First-principles data

Be3MgPo2Te2 (P-4m2) by r2SCAN+rVV10 => computed band-gap energy 2.04 eV
Al2Na3H6F3 (P6_3/m) by hybrid DFT (HSE06) => computed band-gap energy 5.16 eV
Zn2Cu2Ge3I12 (P-1) by DD-r2SCANH with spin-orbit coupling => computed band-gap energy 2.78 eV
Ta2Te3 (P6_3/mmc) by hybrid DFT (HSE06) => computed band-gap energy 0.00 eV
Ge7Si (P-43m) by DFT (r2SCAN) => computed band-gap energy 0.50 eV
cadmium germanium arsenide (Pmc2_1) by hybrid DFT (HSE06) => computed band-gap energy 0.00 eV [expt.: CdGeAs2 (phase not stated): band gap = 0.53 eV (crystalline state, from electrical measurements)]
MgYCsTe3 (Cmcm) by r2SCAN+rVV10 => computed band-gap energy 2.02 eV
Ag2BaGeS4 (I-42m) by hybrid DFT (HSE06) => computed band-gap energy 1.66 eV [expt.: band gap = 2.12 eV (tetragonal)]
SnGa4ZnSi3O15 (P2_1/m) by hybrid DFT (HSE06) => computed band-gap energy 4.07 eV
HfPdBa2O5 (P4/mmm) by hybrid DFT (HSE06) => computed band-gap energy 3.31 eV
molybdic oxide (P2/c) by hybrid DFT (HSE06) => computed band-gap energy 3.10 eV [expt.: MoO3 (orthorhombic alpha-MoO3, Pnma): band gap = 3.2 eV]
SnAl3ZnN5 (I-4) by hybrid DFT (HSE06) => computed band-gap energy 2.37 eV
In2TeS2 (Cm) by hybrid DFT (HSE06) => computed band-gap energy 0.00 eV
Sr20O35As8 (P1) by HSEsol => computed band-gap energy 4.38 eV
BeZn11Cd11SrO24 (P1) by B3LYP => computed band-gap energy 2.10 eV
CuNa11C12O12N12 (C2) by hybrid DFT (HSE06) => computed band-gap energy 4.45 eV
Al21NiLaNa2O35 (P-1) by hybrid DFT (HSE06) => computed band-gap energy 4.99 eV
RaSi (P2_12_12_1) by hybrid DFT (HSE06) => computed band-gap energy 0.13 eV
Ca12Te4O25 (P1) by hybrid DFT (HSE06) => computed band-gap energy 4.61 eV
ZrSnO4 (P2/c) by DFT (PBEsol) => computed band-gap energy 3.46 eV
Ru4Ta5Ba (P4/nmm) by DFT (r2SCAN) => computed band-gap energy 0.00 eV
ThCa11C24 (C2/m) by r2SCANh => computed band-gap energy 0.33 eV
Be17Lu2 (R-3m) by DFT (r2SCAN) => computed band-gap energy 0.00 eV
Sr2LaAlO5 (Fmmm) by hybrid DFT (HSE06) => computed band-gap energy 5.02 eV
WSi2N4 (P63/mmc) by hybrid DFT (HSE06) => computed band-gap energy 2.96 eV
KB5C (P4mm) by hybrid DFT (HSE06) => computed band-gap energy 1.60 eV
Ir3CsO6 (P6_3/mmc), no spin by DFT (r2SCAN) => computed band-gap energy 0.00 eV
BeBa2SiO2N2 (Pmna) by hybrid DFT (HSE06) => computed band-gap energy 4.38 eV
lutetium oxycarbonate (Cmcm) by DD-RSH-CAM with spin-orbit coupling => computed band-gap energy 8.05 eV
BaPbTeIF (P4/nmm) by HSE06 with spin-orbit coupling => computed band-gap energy 0.97 eV
Zn3LaBa (Cmcm) by r2SCAN+rVV10 => computed band-gap energy 0.00 eV
Ga9Ir3Dy2 (Cmcm) by DFT (r2SCAN) (remark: 4f levels left out) => computed band-gap energy 0.00 eV